Calculated properties

compound, space group, system, method, V/N [Å³ per atom], expt.
Mg3B2O6, Pnnm, -4.5% biaxial strain in the (010) plane, PET-OMat-S (machine-learned potential), 9.0, unstrained Mg3B2O6 (Pnnm): volume 9.29 Å³/atom (diffraction)
calomel (HgCl), -, biaxially strained by -2% in the (100) plane, SevenNet-0+D3(BJ) (machine-learned potential), 27.8, unstrained HgCl (I4/mmm): volume 27.35 Å³/atom (diffraction)
La2PtCdGe2, P-6m2, -, PET-OMAD-S (machine-learned potential), 23.5, -
alpha-Al, -, -, EAM (force field), 16.6, volume 16.41 Å³/atom (diffraction)